With r2SCAN+rVV10, we obtain for Rb2Li2US4 (C2/m) a mean Bader basin volume (Rb) of 27.8 Å³, a mean Bader basin volume (Li) of 3.5 Å³, a mean Bader basin volume (U) of 19.7 Å³ and a mean Bader basin volume (S) of 34.2 Å³.
Calculations on tetragonal Y₈Sn₅Sb (I4̄) with DFT-r2SCAN yield a magnetic moment of 0.06 μB/atom.
Calculations on AgMnSe2 (P-3m1) with DFT-r2SCAN yield a field gradient Vzz (Ag) of -0.92 ×10²¹ V/m², a field gradient's asymmetry (Ag) of 0.00, a field gradient Vzz (Mn) of 0.55 ×10²¹ V/m², a field gradient's asymmetry (Mn) of 0.00, a quadrupole coupling size (Mn) of 4.39 MHz and a highest NQR line (Mn) of 1.32 MHz.
Calculations on rhombohedral SrMgPd₂Ga₄ (R3̄m) with DFT-r2SCAN yield a unscreened plasma energy of free electrons of 5.00 eV, a least unscreened plasma energy over polarisations of 2.94 eV, a lowest plasmon of 12.73 eV, a plasmonic quality −ε1/ε2 at 633 nm of 0.26, a sunlight absorbed by an opaque piece of 41 % and a daylight through a 10 nm film of 37 %.
Calculations on Ti4MnSb2 (I4/mcm) with DFT-r2SCAN yield a volume of 19.1 Å³/atom.
Calculations on cubic K₄CaMn₃F₁₂ (Im3̄m) with r2SCAN+U yield a mean Bader basin volume (K) of 19.8 Å³, a mean Bader basin volume (Ca) of 10.8 Å³, a mean Bader basin volume (Mn) of 9.6 Å³ and a mean Bader basin volume (F) of 15.7 Å³.
Calculations on orthorhombic Y₃Rh₄Sn₄ (Immm) with DFT-r2SCAN yield an interband ε2 (0.5 eV) of 59, an interband ε2 (0.75 eV) of 43, an interband ε2 (1 eV) of 41, an interband ε2 (1.25 eV) of 25, an interband ε2 (1.5 eV) of 18 and an interband ε2 (2 eV) of 14.
Calculations on V2O5 (C2/m) with r2SCAN+rVV10 yield a field gradient Vzz (V) of -1.13 ×10²¹ V/m², a field gradient's asymmetry (V) of 0.98, a quadrupole coupling size (V) of 1.42 MHz and a highest NQR line (V) of 0.274 MHz. Experiment gives V2O5 (Pmmn) a field gradient asymmetry of 0.04 (for V, by nuclear magnetic resonance, on a single crystal) and a quadrupole coupling of 0.805 MHz (for V, for ⁵¹V, by nuclear magnetic resonance, on a single crystal).
With r2SCAN+rVV10, we obtain for rhombohedral Zr₄TiTe₈ (R3̄m) a volume of 28.6 Å³/atom.
Calculations on cubic YCu₆O₈Cl (Fm3̄m) with DFT-HSE06 yield a sizes of the largest moments within atomic spheres (Cu) of 0.72 μB.
Calculations on monoclinic Mg₂Zn₂Ga₃ (C2/m) with DFT-r2SCAN yield a width of hyperbolic range of 0.00 eV and a mean interband ε2 from 800 to 2500 nm of 59.
With DFT-r2SCAN, we obtain for MgIrCuGa (F-43m) an electrons per atom (filled shells, Ir 5d) of 8.4, a band centre from the Fermi level (filled shells, Ir 5d) of -2.82 eV, an electrons per atom (filled shells, Cu 3d) of 9.8, a band centre from the Fermi level (filled shells, Cu 3d) of -3.50 eV, an electrons per atom (filled shells, Ga 4s) of 1.3 and a band centre from the Fermi level (filled shells, Ga 4s) of -7.73 eV.